With G0W0 with spin-orbit coupling, we obtain for PoS2 [P-3m1] a theoretical band gap E_g of 0.32 eV. Calculations on TlPbZrNbO6 [R3m] with HSE06 yield a theoretical band gap E_g of 2.97 eV. Calculations on zinc gallium oxide (Zn2Ga2O5) [R3m] with HSE06 yield a theoretical band gap E_g of 3.00 eV. With G0W0 with spin-orbit coupling, we obtain for BaGe2Te5 [I-42m] a theoretical band gap E_g of 1.71 eV. With HSE06, we obtain for Ag2HgO2 [P21/c] a theoretical band gap E_g of 1.79 eV. Calculations on PbY4Si3O13 [P63] with HSE06 yield a theoretical band gap E_g of 5.94 eV. With HSE06, we obtain for Sr2DyTaO6 [P21/c] (remark: 4f levels left out) a theoretical band gap E_g of 5.48 eV. With G0W0 with spin-orbit coupling, we obtain for magnesium aluminum bismuth telluride (MgAlBiTe) [R3m] a theoretical band gap E_g of 0.77 eV. With HSE06, we obtain for La4YbSi3O13 [P63] a theoretical band gap E_g of 2.36 eV. With HSEsol, we obtain for Be2PH [Cmcm] a theoretical band gap E_g of 2.10 eV. Calculations on KNa5V2O2S6 [P21/m] with HSE06 yield a theoretical band gap E_g of 2.86 eV. With r2SCANh, we obtain for MgGaAlGeAs4 [I-4] a theoretical band gap E_g of 1.91 eV. Calculations on TiO2 [C2/m] with HSE06 yield a theoretical band gap E_g of 4.48 eV. In experiments on TiO2 (phase not stated), the band gap is 3.1 eV (298 K). Calculations on Na2LiBe2F7 [P-421m] with HSE06 yield a theoretical band gap E_g of 9.44 eV. With DD-r2SCANH with spin-orbit coupling, we obtain for chalcopyrite MgGeP2 a theoretical band gap E_g of 2.25 eV. In experiments on MgGeP2 (sphalerite, F-43m), the band gap is 2.0 eV. Calculations on LiNiPO4 [Pnma] with r2SCAN+U yield a theoretical band gap E_g of 4.31 eV. Experiment gives it an optical gap of 5.1 eV (powder, main absorption edge in diffuse reflectance). Calculations on rubidium thallium cadmium selenide (RbTlCdSe3) [C2] with HSE06 yield a theoretical band gap E_g of 1.63 eV. With DD-r2SCANH, we obtain for Sc2(CN2)3 [R-3c] a theoretical band gap E_g of 5.54 eV. With HSE06, we obtain for BaC2O5 [Cm] a theoretical band gap E_g of 7.10 eV. With PBEsol, we obtain for CuBe2BS4 [Pmn21] a theoretical band gap E_g of 2.47 eV. Calculations on Rb4SnO4 [P212121] (start: r²SCAN) with GW (G0W0@r2SCAN) yield a theoretical band gap E_g of 4.82 eV. Calculations on CaScAg2 [P4/mmm] with PBEsol yield a theoretical band gap E_g of 0.00 eV. Calculations on CuAlSi2As4 [I-42m] with HSE06 yield a theoretical band gap E_g of 0.69 eV. With HSE06, we obtain for SnB2O3F2 [P31m] a theoretical band gap E_g of 5.77 eV. As measured, it has a band gap of 5.1 eV (powder, UV-vis reflectance).